Computed values

crystal, symmetry, case, functional, remark, result, experiment
(112) tetragonal YNi2Si2 surface, I4/mmm, non-spin-polarized, DFT-r2SCAN, -, E_surf 1.81 J/m^2, -
trigonal MgZrN2, P3m1, neutral nitrogen vacancy (V(N)), DFT-r2SCAN, -, change in net magnetic moment per vacancy 1 μB, -
tetragonal NdRuAsO, P4/nmm, -, DFT-r2SCAN, 4f moments left out, magnetic moment per atom 0.00 Bohr magnetons per atom, -
orthorhombic MgIn2O4, Imma, -, "derived from HSE06, and from the study of doping limits (r²SCAN, against HSE06's band edges)", -, energy difference between the n-type and p-type doping limits 1.63 eV, -
orthorhombic Li2ZnSiS4, Pna21, -, DFT-r2SCAN, -, cell volume per atom 19.4 Å^3/atom, -
(11-20) rhombohedral Er2GaAl3 surface, R-3m, -, DFT-r2SCAN, -, E_surf 1.52 J/m^2, -
tetragonal Nb5V2, I4/mmm, -, DFT-PBEsol, -, enthalpy of formation 0.05 eV/atom, -
Sc3CoGe2, Pnma, -, DFT-r2SCAN, -, G 52 GPa; Young's modulus 130 GPa, -
Lu2Si2O7, C2/m, -, DFT-HSE06, -, theoretical E_g^dir 6.54 eV, "optical gap = 7.15 eV (10 K, exciton peak in synchrotron VUV luminescence excitation)"
orthorhombic CdAlBiTe, Pmn21, -, r²SCAN+rVV10, -, magnetic moment per atom 0.00 Bohr magnetons per atom, -
SiB3, Imma, -, r²SCAN+rVV10, -, cell volume per atom 10.2 Å^3/atom, -
cubic W7Mo, Im-3m, -, DFT-PBEsol, -, enthalpy of formation 0.01 eV/atom, -
monoclinic SrZrGeO5, C2/c, -, r²SCAN+rVV10, -, cell volume per atom 14.0 Å^3/atom, -
monoclinic LiMn2Al8, Cm, -, DFT-r2SCAN, -, cell volume per atom 14.8 Å^3/atom, -
cubic MgCd3O4, P-43m, sodium at an interstitial site (Na(i)), "the study of a defect (r²SCAN, against HSE06's band edges)", -, defect formation enthalpy at mid-gap E_F under the growth conditions most favourable to the defect -0.31 eV; midgap interstitial formation energy E_form relative to the elemental phase -1.19 eV, -
(211) tetragonal Ag2CuSbSe4 surface, I-42m, -, r²SCAN+rVV10, -, E_surf 0.42 J/m^2, -